Computed values

In2BAs3 in P3m1, +1% uniaxial strain along [0001]
functional: MACE-MPA-0 (machine-learned potential)
strain energy: 0.730 meV atom⁻¹
uniaxial stress (tension positive): 0.942 GPa

ordered GeTe0.5Se0.5 in Pmc21
functional: rVV10
average volume per atom: 27.6 A^3/atom

BaSrZr2O6 in Cmcm, +1.6% biaxial strain in the (001) plane
functional: r2SCAN
electron effective mass: 0.62 m_e

W2MoGe3Si3 in Cm
functional: SevenNet-0 (machine-learned potential)
B0: 180 GPa

Ti2VSnSe8 in P-3m1
functional: vdW-DF-cx
electronic density of states near the Fermi level (within about 0.4 eV): 0.420 states/eV per atom
near-EF spin polarization: 35.27 %
largest atomic spin magnetic moment: 1.248 μ_B

EuSrTi2O6 in I-42m
functional: PBEsol
remark: doubtful
electronic density of states near the Fermi level (within about 0.2 eV): 0.584 states/eV per atom
near-EF spin polarization: 68.37 %

NaCl-type AgI, +1.6% biaxial strain in the (001) plane
functional: PBE+D3
average volume per atom: 28.9 A^3/atom
experimental value: unstrained AgI (P6mm): volume = 34.45 Å³/atom (diffraction)

Zr3TiO8 in C222
functional: PBEsol
electron effective mass: 0.79 m_e

Ti3TaCo12 in R-3m, -1.2% biaxial strain in the (0001) plane
functional: MACE-MPA-0 (machine-learned potential)
average volume per atom: 11.6 A^3/atom

Mg3H4O5 in P-3m1, -2% uniaxial strain along [1-100]
functional: r²SCAN+rVV10
hole conductivity effective mass (directional harmonic mean): 1.287 m_e

ordered Cd0.2Zn0.8Se in I-4m2, -3% biaxial strain in the (100) plane
functional: PBEsol
average volume per atom: 22.7 A^3/atom

Ni5Au2 in C2/m, -2% biaxial strain in the (001) plane
functional: MACE-MPA-0 (machine-learned potential)
strain energy: 7.472 meV atom⁻¹
average of the two in-plane principal stresses (tension taken as positive): -4.737 GPa

S in Pm-3m, +0.5% uniaxial strain along [111]
functional: PBE
remark: doubtful: the k-mesh, or the interpolation on it, may be too coarse
strain energy: -0.063 meV atom⁻¹
uniaxial stress (tension positive): -0.100 GPa

ordered Ge0.5Si0.5O2 in F-43m
functional: PBEsol
electron effective mass: 0.47 m_e

Sb2STe2, sheet, -0.75% biaxial strain in its plane
functional: r²SCAN+D3(BJ)
remark: doubtful
ionization potential (IP): 4.87 eV

MgZnW2O8 in P2
functional: r2SCAN
computed bandgap energy: 3.43 eV